Computed values

At the r2SCAN level, Ti3NiGa2C (space group Fd-3m) shows a volume per atom of 13.1 Å³/atom.

At the r²SCAN+rVV10 level, PaPb₂Tl₃S₆ (space group C2/m) shows a volume per atom of 27.5 Å³/atom.

According to r2SCAN, Ga₃Ir₄Ca₂Ge (space group P-4m2) has a volume per atom of 18.2 Å³/atom.

According to r²SCAN+U, CrFeLi₄O₆ (space group P1) has a volume per atom of 8.5 Å³/atom.

According to r²SCAN+U, Rb2Fe2O(AsO4)2 (space group Pnma) has a volume per atom of 15.5 Å³/atom.

According to r2SCAN, Pt₈CaBa₃ (space group R3m) has a volume per atom of 20.6 Å³/atom.

According to r2SCAN, RbTaP₂O₈ (space group P-3) has a volume per atom of 15.8 Å³/atom.

At the r2SCAN level, ZnYCa (space group I4mm) shows a volume per atom of 28.2 Å³/atom.

At the r2SCAN level, NiCrV₂ (space group P4/mmm) shows a volume per atom of 12.4 Å³/atom.

At the r2SCAN level, YTeO₃F (space group P2₁/m) shows a volume per atom of 17.6 Å³/atom.

According to r²SCAN+rVV10, ZnLiFrSe₂ (space group I-4m2) has a volume per atom of 26.0 Å³/atom.

According to r²SCAN+rVV10, Tl2MgU2Se6 (space group C2/m) has a volume per atom of 30.2 Å³/atom.

According to r2SCAN, GaAuLaCa (space group F-43m) has a volume per atom of 25.6 Å³/atom.

According to r²SCAN+rVV10, PaCuRbTe₃ (space group Cmcm) has a volume per atom of 33.3 Å³/atom.

At the r2SCAN level, Y₅LaP₆ (space group C2/m) shows a volume per atom of 23.8 Å³/atom.

At the r2SCAN level, Sr2Ru2Si2C (space group C2/m) shows a volume per atom of 19.9 Å³/atom.

According to r²SCAN+rVV10, Nb3Te4Se2 (space group P3m1) has a volume per atom of 26.7 Å³/atom.

According to r²SCAN+rVV10, CeNI (space group P4/nmm) has a volume per atom of 24.5 Å³/atom.

At the r²SCAN+rVV10 level, GdAgCs₂Cl₆ (space group Fm-3m) shows a volume per atom of 30.4 Å³/atom.

According to r²SCAN+rVV10, PbRaBr₄ (space group P4/mmm) has a volume per atom of 36.3 Å³/atom.

At the r²SCAN+rVV10 level, C₇H₁₅NO₁₀Zn (space group P-1) shows a volume per atom of 8.3 Å³/atom.

At the r2SCAN level, Ru₂ErGe₂ (space group I4/mmm) shows a volume per atom of 17.4 Å³/atom.

According to r²SCAN+U, VSn₂F₆ (space group C2/c) has a volume per atom of 15.4 Å³/atom.

At the r²SCAN+rVV10 level, TlCaSBr (space group R3m) shows a volume per atom of 28.9 Å³/atom.

In the lab, Sn2Cu2La (P4/nmm) shows a volume of 20.94 Å³/atom (diffraction). At the r2SCAN level, Sn₂Cu₂La (space group I4/mmm) shows a volume per atom of 21.7 Å³/atom.

According to r2SCAN, ScMgZrZn (space group P4mm) has a volume per atom of 20.5 Å³/atom.

At the r²SCAN+rVV10 level, Nb₂TeS₃ (space group Pm) shows a volume per atom of 21.9 Å³/atom.

At the r2SCAN level, La3PtIn (space group C2/m) shows a volume per atom of 32.4 Å³/atom.

According to r2SCAN, Pt₆LaGe₃Si (space group P-6m2) has a volume per atom of 16.6 Å³/atom.

At the r²SCAN+rVV10 level, SnBaTl₂Se₄ (space group I-42m) shows a volume per atom of 30.1 Å³/atom.

At the r2SCAN level, YPdPtIn (space group P63mc) shows a volume per atom of 20.2 Å³/atom.

According to r²SCAN+rVV10, C₄₄H₂₂F₄N₄ (space group P-1) has a volume per atom of 10.0 Å³/atom.